Hf2GeSiSe2 [P-4m2, #115] | PET-OMat-S (machine-learned potential) | elastic tensor component C44: 74.19 GPa
SnSe2 [Ibam, #72] | r²SCAN+rVV10 | volume per atom: 32.6 Å^3/atom [experimental value: SnSe2 (P-3m1): volume 25.73 Å³/atom (diffraction)]
rock-salt CdTe [Fm-3m, #225] | DFT-PBEsol | density: 7.357 g cm⁻³ | average nearest-neighbour interatomic distance: 3.003 Å | lattice constant a: 6.006 Å | ⟨d⟩ from the Cd site to its 6 NNs: 3.003 Å [experimental value: CdTe (cubic, F-43m): density 5.85 g/cm³]
HfNi2Si2 [I4/mmm, #139], ε_[001] = -1%, uniaxial | DFT-PBEsol | mean density of states in a window of roughly ±0.2 eV centred on EF: 0.498 states/eV per atom | energy relative to the unstrained structure: 0.626 meV/atom | uniaxial stress (+ tensile, − compressive): -1.634 GPa
LaAl2Ge2 [P-3m1, #164], +0.75% (0001) biaxial strain | DFT-PBE | mean density of states in a window of roughly ±0.2 eV centred on EF: 0.361 states/eV per atom | energy relative to the unstrained structure: 0.833 meV/atom | ⟨σ∥⟩ (tension positive): 0.749 GPa
NbTaCSi [Pmm2, #25] | DFT-r2SCAN | theoretical band gap Eg: 0.00 eV
PbSnO3 [P4mm, #99] | r²SCANh | theoretical smallest direct gap: 3.501 eV [experimental value: PbSnO3 (Fd-3m): band gap 2.8 eV (powder, UV-vis diffuse reflectance)]
ScInN2 [R-3m], +4.5% uniaxial strain along [1-100] | revPBE (remark: doubtful: it includes the strain energy of another functional's geometry) | energy relative to the unstrained structure: 15.81 meV/atom
Zn2SeTe [R3m] | PBE0 | theoretical smallest direct gap: 2.170 eV [experimental value: ZnSe0.5Te0.5 (alloy, F-43m): band gap 2.3 eV]
Ni [Fm-3m] | DFT-PBE | volume per atom: 10.8 Å^3/atom [experimental value: volume 10.94 Å³/atom (293 K, diffraction)]
CeSn3 [Pm-3m, #221] | DFT-PBEsol | density: 8.281 g cm⁻³ | average nearest-neighbour interatomic distance: 3.277 Å | lattice constant a: 4.634 Å | ⟨d⟩ from the Ce site to its 12 NNs: 3.277 Å [experimental value: a = 4.722 Å (ordered Cu3Au type)]
Zr2NbV2Re [C2/m, #12], -3% (010) biaxial strain | DFT-PBEsol | maximum distance from Re to its first-shell neighbors: 2.566 Å | εzz (z normal to the (010) plane): 3.544 %